Q: What does GGA-PBEsol give for BaSrNiF6 in P3m1?
A: The formation energy from the elements is -3.13 eV atom⁻¹.

Q: What does TM give for As2 Co1 Rh1 Sr1 in I-4m2 (remark: doubtful: it includes the strain energy of another functional's geometry)?
A: The formation energy from the elements is -0.69 eV atom⁻¹.

Q: What does MACE-MPA-0 (machine-learned potential) give for Al1 Cu1 Ni2 in R-3m?
A: The formation energy from the elements is -0.08 eV atom⁻¹.
As measured, Al1 Cu1 Ni2 (alloy, Pm-3m) has a formation enthalpy of -0.4032 eV/atom (high-temperature direct reaction calorimetry).

Q: What does SevenNet-l3i5 (machine-learned potential) give for ordered Sn0.75Si0.25O2 in Immm?
A: The formation energy from the elements is -1.80 eV atom⁻¹.

Q: What does HSE give for Ba1 Ir1 Rh1 Sn2 in I-4m2 (remark: doubtful: it includes the strain energy of another functional's geometry)?
A: The formation energy from the elements is -0.62 eV atom⁻¹.

Q: What does PET-OMat-S (machine-learned potential) give for Pb4SnS5 in I4/m?
A: The formation energy from the elements is -0.53 eV atom⁻¹.

Q: What does DFT-LDA give for Y2HfRh2 in P4/mbm (remark: doubtful: it includes the strain energy of another functional's geometry)?
A: The formation energy from the elements is -0.65 eV atom⁻¹.

Q: What does rVV10 give for a 2D form of S10 Ta2 W3 in Cm (1L)?
A: The formation energy from the elements is -0.90 eV atom⁻¹.